DFT results

TM run on monoclinic Ti2WC2 in Cm finished: volume = 11.5 Å³/atom
DFT-LDA run on WRu4Al3 in Pmmm finished: volume = 13.4 Å³/atom
HSE06 hybrid DFT run on cubic ScAgZnAl in F-43m finished: volume = 17.2 Å³/atom
DFT-LDA run on tetragonal K2OsO2Cl4 in I4/mmm finished: volume = 20.8 Å³/atom [experiment: volume 23.76 Å³/atom (diffraction)]
DFT (PBEsol) run on MgGeO3 in C2/m finished: volume = 10.9 Å³/atom [experiment: MgGeO3 (C2/c): volume 10.88 Å³/atom (293 K, diffraction)]
EAM (force field) run on monoclinic CoPtAl5 in Cm finished: volume = 15.1 Å³/atom
MACE-MPA-0 (machine-learned potential) run on orthorhombic SrCa2Te3 in Immm finished: volume = 34.5 Å³/atom
DFT-LDA run on tetragonal PtAu in P4/mmm, periodic 1/1 multilayer finished: volume = 15.6 Å³/atom
DFT (PBEsol) run on cubic PdNiIn2 in Fm-3m finished: volume = 16.1 Å³/atom
MACE-MPA-0+D3(BJ) (machine-learned potential) run on monoclinic BiSbAlS4Br in Cm finished: volume = 23.3 Å³/atom
AM05 run on tetragonal Rb2MoI4Br2 in I4/mmm finished: volume = 39.6 Å³/atom
HSE12s run on orthorhombic Hf4Nb4InSn in Cmmm finished: volume = 20.3 Å³/atom
DFT (PBEsol) run on Cu2HgGeS2Te2 in C2, +1% biaxial strain in the (010) plane finished: volume = 23.6 Å³/atom
r2SCAN meta-GGA run on trigonal Sr3S2Se in P-3m1 finished: volume = 28.7 Å³/atom
DFT-LDA run on hexagonal ZrS2 (zirconium disulphide) in P63mc finished: volume = 21.5 Å³/atom
Stillinger-Weber (force field) run on orthorhombic Cd3HgTe4 in Pmm2 finished: volume = 33.9 Å³/atom